DFT results

Compound  Space group  Case  Theory  Remark  Result  measured
PtLi2K2O4  C2/m, No. 12  -  HSE06  without LO-TO splitting  highest-frequency Γ mode without LO–TO splitting 716 1/cm  -
Heusler SnCo2Mn  -  +3.38% shear strain between [110] and [001]  r2SCAN  -  ⟨d_NN⟩ 2.532 Å; smallest first-neighbour distance of cobalt 2.527 Å; longest center-to-vertex distance in the Co coordination polyhedron 2.627 Å  -
ZnRh2Ir  Cmmm, No. 65  -  MACE-MPA-0 (machine-learned potential)  -  volume per atom 14.2 Å^3/atom  -
Nb6IrRh  Pm-3  -  vdW-DF2  -  computed energy band gap 0.00 eV  -
Hf3TiRh2  P4/mmm  -  HSE06  -  volume per atom 18.0 Å^3/atom  -
Ag2ScSr  P4/mmm, No. 123  -  PBEsol  -  resistivity–mean free path product in the basal plane 10.07 10⁻¹⁶ Ω m²; ρλ along the c-axis 14.53 10⁻¹⁶ Ω m²; Poisson's ratio from the Hill-averaged bulk and shear moduli 0.305; polycrystalline longitudinal sound velocity 3.713 km/s; polycrystalline transverse sound velocity 1.967 km/s; Θ_D (elastic) 229.0 K  -
Zn3Pd2NiRh3Al3  Imm2, No. 44  -  optPBE-vdW  -  formation energy from the elements -0.68 eV atom⁻¹  -
AuSbTe  C2/c  -  r2SCAN  -  c-axis length 12.56 Å; mass per unit volume 8.690 g/cm3; ⟨d_NN⟩ 2.715 Å; β (conventional cell) 105.9 degrees  a = 11.947, b = 4.481, c = 12.335 Å (single crystal, single-crystal X-ray diffraction, on the paper's own axes)
Al5As3Bi2  R3m  on the lattice of Al5As3Sb2  MACE-MPA-0 (machine-learned potential)  -  min. optical phonon freq. at Γ (imag. as negative) 30.12 1/cm  -
Al2AuCuO4  P-6m2, No. 187  1 + 1 superlattice  PET-OMat-S (machine-learned potential)  -  volume per atom 10.8 Å^3/atom  -
ZnCuRbSe2  Cmme, No. 67  -  HISS  -  directionally averaged hole effective mass (harmonic mean) 0.797 m_e; arithmetic mean of the Voigt and Reuss shear moduli 8.62 GPa; polycrystalline Young's modulus (Hill) 22.78 GPa; highest phonon frequency at q = 0 for the cell used in the calculation 309.7 1/cm; Poisson's ratio from the Hill-averaged bulk and shear moduli 0.322; polycrystalline longitudinal sound velocity 2.649 km/s  -
RbLiCaSe2  I-4m2  -  DD-r2SCANH  -  computed energy band gap 4.47 eV  -
Y2SSe2  Immm, No. 71  -  PBEsol  -  K_0 47 GPa  -
Bi2SnZn  R3m, No. 160  -  r2SCAN+SOC  -  formation energy from the elements 0.07 eV atom⁻¹  -
W2N  P6_3/mmc, No. 194  +4.5% biaxial strain in the (10-10) plane, other dimensions held  PET-MAD-S 1.6 (machine-learned potential)  without LO-TO splitting  highest-frequency Γ mode without LO–TO splitting 471 1/cm  -
NaBaTa2O6  P4/mmm  -  HSE06  -  computed energy band gap 0.00 eV  -